At the the Hubbard-I limit (on PBEsol, with multiplets scaled to measurement) level, Eu3Mg (Immm) shows a f ion's valence in the Hubbard-I limit of 2.
At the an optimally tuned hybrid (PBE-based) level, BaGa2GeS6 (P1) shows a tuned share of exact exchange at short range of 29.7 % and a spread of the Wannier function that it's tuned on of 2.32 Å².
At the r2SCAN level, RaBaPo2 (Fd-3m) shows a volume of 48.7 Å³/atom.
At the PBEsol level, the zirconium niobium fluoride ZrNbF6 (Fm-3m) shows a width W of the frontier d bands of 0.65 eV, a strongest hopping in the frontier d bands of 0.083 eV and a spread of the frontier d orbitals' levels of 0.00 eV.
At the r2SCAN+D4 level, Ag2PS3 (C2/m) shows a density of 4.59 g/cm³ and an energy above competing phases of 32 meV/atom.
At the r2SCAN level, the neodymium rhodium arsenide NdRh2As2 (P4/nmm) shows an energy of formation of -1.03 eV/atom.
According to PBE, the sodium tungsten fluoride NaWF7 (R3m) has a density of 3.85 g/cm³, an energy above competing phases of -13 meV/atom and a cohesive energy of 4.69 eV/atom.
According to r2SCAN, LaAuSi (Imma) has a density of 8.67 g/cm³, an energy above competing phases of 74 meV/atom, a cohesive energy of 4.87 eV/atom and a states at Fermi level of 0.49 per eV per atom.
At the an optimally tuned hybrid (PBE-based, with a spin-orbit correction) level, La2OS2 (P21/c) shows a calculated excess of the least direct gap over the band gap, by the optimally tuned hybrid of 0.10 eV.
According to r2SCAN, the Cs-Na-Pd-Tl compound Cs2NaPd3Tl4 (R3m) has a net moment of 0.05 μB/atom.
At the r2SCAN level, Yb2InTaO6 (P21/c) shows a calculated least direct gap of 0.27 eV.
At the r2SCAN level, ZnSiF6 (R-3) shows a volume of 11.0 Å³/atom.
According to HSE06, NaHS (P21/m) has a calculated least direct gap of 4.41 eV.
According to PBE+U linear response, mean field, Na2MnSe2 (Ibam) (transition: Néel) has a mean-field Néel temperature by linear response of 631 K.
At the HSE06 level, Na2PbHfF8 (I-4) shows a calculated band gap of 7.14 eV.
According to r2SCAN+rVV10, Na2Sn(OH)6 (R-3) has a net moment of 0.00 μB/atom.